Calculated properties

intermetallic Mg4PdCu (space group #97) was studied in r2SCAN meta-GGA, where its density equals 4.046 g/cm³, its mean distance to the nearest neighbour equals 2.712 Å, its lattice constant a equals 6.379 Å, its lattice constant c equals 5.389 Å and its mean distance from the Pd site to its 10 nearest neighbours equals 2.715 Å.
Within HSE12, intermetallic PdNi2Al (space group #123) (5 GPa) (remark: doubtful: the cell isn't fully relaxed) is found to have a magnetic moment of 0.23 μB/atom.
intermetallic YZn3 (space group #221) was studied in TM, where its formation energy equals -0.17 eV/atom. Experiment gives YZn3 (Pnma) a formation enthalpy of -158.2 kJ/mol (powder, 298 K, zinc vapour pressure by dew point).
Sr3PdAl3Ge2 (space group P-62m) was studied in MACE-MPA-0 (machine-learned potential), where its elastic constant C44 equals 42.98 GPa, its Poisson's ratio (Hill average) equals 0.273, its longitudinal speed of sound in a polycrystal equals 4.256 km/s, its transverse speed of sound in a polycrystal equals 2.379 km/s and its elastic Debye temperature equals 274.7 K.
Within DFT (PBEsol), Mg6Ga3Si2Ge (space group #5) (-0.8% isotropic strain within the (001) plane) is found to have a volume of 19.0 Å³/atom.
aluminum orthoniobate (AlNbO4) (space group #15) was studied in PET-OMat-S (machine-learned potential), where its volume equals 10.0 Å³/atom.
Within DFT (PBEsol), Sr4CoAu (space group P4/mmm) is found to have a magnetic moment of 0.00 μB/atom.
scandium indium nitride (Sc2InN3) (space group #15) was studied in GW (G0W0 from HSE06), where its calculated band gap equals 2.61 eV.
Zr3TaC2N2 (space group #166) was studied in SCAN+rVV10, where its density of states within about 0.2 eV of the Fermi level equals 0.292 states/eV per atom.
InAl3As2Sb2 (space group #160) (+1.5% isotropic strain within the (0001) plane) was studied in HSE06 hybrid DFT, where its calculated smallest direct gap equals 1.041 eV, its energy relative to the unstrained cell equals 4.935 meV/atom and its mean in-plane stress, positive in tension equals 1.878 GPa.
HfAuIn (space group F-43m) was studied in DFT-LDA, where its elastic constant C44 equals 72.93 GPa, its Poisson's ratio (Hill average) equals 0.312, its longitudinal speed of sound in a polycrystal equals 4.207 km/s, its transverse speed of sound in a polycrystal equals 2.200 km/s and its elastic Debye temperature equals 265.0 K.
Within r2SCAN meta-GGA, AlB4Sb5 (space group R3m) is found to have a formation energy of 0.32 eV/atom.